DFT results

crystal  symmetry  system  theory  result  observed
CoAuIn4  P4/mmm  -  r²SCAN+rVV10  V/N 21 Å^3/atom  -
LiO  #136  -1% biaxial strain in the (001) plane  GGA-PBEsol  strain energy 0.594 meV per atom; avg. in-plane stress (+ = tension) -0.559 GPa  -
Sb2ScAlO6  #160  +0.75% shear strain between [1-100] and [0001]  GGA-PBEsol  wavenumber of the lowest-lying optical phonon at the Brillouin zone centre (negative if imaginary) 42.39 cm^-1; mean high-frequency relative permittivity 5.110; zero-frequency electronic refractive index (directional average) 2.261  -
W3MoS8  #187  -  rVV10  wavenumber of the lowest-lying optical phonon at the Brillouin zone centre (negative if imaginary) 16.81 cm^-1  -
GdPd2In  #225  +2% biaxial strain in the (001) plane  HSE  calculated energy band gap 0.0 eV  -
stannite Cu2CdGeSe4  I-42m  -3.6% biaxial strain in the (001) plane, other dimensions held  GW (G0W0 from r²SCAN)  calculated E_g^dir 0.660 eV  unstrained Cu2CdGeSe4 (I-42m): band gap 1.29 eV (300 K)
AlInGaAsP2  C2221  -  SOGGA  bulk modulus B 76 GPa  -
RhAsSe  #198  -  PET-OMAD-S+D3(BJ) (machine-learned potential)  ΔE_f -0.6 eV/atom  -